Simulation summary

We ran r²SCAN on the point defect V_Se^{×} (next to 3 Cd and 1 Mg) in Mg3Cd4S4Se3 [P1, no. 1] (28-atom host supercell) and found that its calculated widest gap near the Fermi level is 1.826 eV and its calculated gap between filled and empty levels is 1.826 eV.

When the point defect Ta_Zr in Mg-Zr-Ir-Al compound MgZrIrAl [F-43m, no. 216] (site fraction 1/8) is calculated with MS1 (remark: doubtful: the moment doesn't fit the electron count, so bands are partly filled on this k-mesh), the net spin moment of the cell is 0.752 μB and the largest spin moment on one atom is 0.046 μB.

When the Au-Ag-Zn compound Au8AgZn5 [I-4, no. 82] is calculated with r²SCAN, the density of states within about 0.4 eV of the Fermi level is 0.272 states/eV per atom.

When the (100) surface plane of Sr-Sc-Sn compound SrScSn [P4/nmm, no. 129] (thickness t = 11.9 Å) is calculated with DFT-LDA, the density of states within about 0.2 eV of the Fermi level is 1.471 states/eV per atom.

We ran GW (G0W0 from r2SCAN) on the point defect Sn_Bi (site 2 of 4) in α-bismuth monoiodide [C2/m, no. 12] (Sn doping level: 6.25%) and found that its calculated widest gap near the Fermi level is 0.518 eV and its calculated gap between filled and empty levels is 0.518 eV. As measured, BiI (C2/m) has a band gap of 0.17 eV (roughly, a direct gap, at 80 K, by angle-resolved photoemission, on a single crystal).

When the point defect V_Pt^{×} in titanium platinum carbide (Ti3PtC2) [P6_3/mmc, no. 194] (48-atom host supercell) is calculated with GGA-PBEsol, the density of states within about 0.4 eV of the Fermi level is 0.559 states/eV per atom.

When the point defect V_O^{×} (3-fold site) in sodium scandium chromium oxide (Na2ScCrO4) [P2/m, no. 10] (32-atom host supercell) is calculated with PBEsol+DMFT, the largest lasting moment of a d shell in the paramagnet is 3.687 μB and the largest instantaneous moment of a d shell is 3.785 μB.

When the point defect Bi_Pt in 1T-platinum(IV) sulfide (site fraction 1/9) is calculated with rVV10 (remark: doubtful: the moment doesn't fit the electron count, so bands are partly filled on this k-mesh), the net spin moment of the cell is 0.828 μB and the largest spin moment on one atom is 0.072 μB.

When francium silver tin chloride (FrAgSnCl6) [P312, no. 149] is calculated with r2SCAN+SOC, the volume is 36 Å³ per atom.

We ran optPBE-vdW on the Nb-Ru compound Nb3Ru [Immm, no. 71] and found that its density of states within about 0.2 eV of the Fermi level is 0.637 states/eV per atom and its mean Fermi velocity is 5.259 10⁵ m/s.

When a neutral O vacancy (site 1 of 5) in Ba2OsHO6 [Cm] (30-atom cell) is calculated with mTASK (remark: not the ground state), the calculated widest gap near the Fermi level is 1.093 eV and the calculated gap between filled and empty levels is 0.421 eV.

We ran HSE on the (100) surface plane of Mg-Pt-Ni compound MgPt2Ni [I4/mmm, no. 139] (thickness t = 5.9 Å) and found that its density of states within about 0.2 eV of the Fermi level is 0.283 states/eV per atom, its spin polarisation near the Fermi level is -21.94 % and its largest spin moment on one atom is 1.463 μB.

We ran HSE on LiSeAsS [Cm, no. 8] and found that its calculated widest gap near the Fermi level is 0.655 eV and its calculated gap between filled and empty levels is 0.655 eV.

We ran AM05 on the (110) surface of Ag2Cu3Al8 [Cmmm] (6.8 Å film) and found that its calculated band gap is 0.0 eV.

When a neutral O interstitial in Cs4O5At [I4] (30-atom cell) is calculated with DFT-LDA (remark: doubtful: the average over energy may be far from the value at the Fermi level itself, and can even change the other way), the density of states within about 0.4 eV of the Fermi level is 0.382 states/eV per atom.

When the (100) surface plane of calcium manganese iron germanide (CaMnFeGe2) [I-4m2, no. 119] (thickness t = 7.7 Å) is calculated with HSE12s, the calculated band gap is 0.0 eV.